DFT results

At the MACE-MPA-0 (machine-learned potential) level, Fe2Co6NiSi3 [I4/mmm, no. 139] (uniaxial strain ε = +2% along [100]) shows an average volume per atom of 11.0 A^3/atom. At the DFT-PBE level, Au3Cu2Ag3 [P-4m2, no. 115] (+3% equibiaxial strain in (001), other strain components zero) shows a ⟨d_NN⟩ of 2.897 Å, a minimum first-shell distance around Cu of 2.894 Å and a distance from Cu to its farthest first-shell neighbor of 2.942 Å. At the DFT-PBEsol level, MoCSi [I4mm, no. 107] (+0.8% biaxial strain parallel to (001)) shows a calculated E_gap of 0.00 eV. At the GLLB-SC level, ordered Sn0.1Si0.9 [I-4, no. 82] (remark: doubtful) shows a CBM effective mass of 0.27 m_e. Experiment gives TiO2 (P42/mnm) a volume of 10.41 Å³/atom (diffraction). According to DFT-PBE, titania (TiO2) [P6222, no. 180] has an average volume per atom of 20.2 A^3/atom. According to MACE-MPA-0 (machine-learned potential), Sc2HfO5 [Cmc21, no. 36] has an average volume per atom of 13.7 A^3/atom. At the PBE+D3(BJ) level, BiSbTe2 [P3m1, no. 156] shows an average volume per atom of 32.5 A^3/atom. At the DFT-r2SCAN level, Au2BiCl [R3m, no. 160] shows an average volume per atom of 27.6 A^3/atom.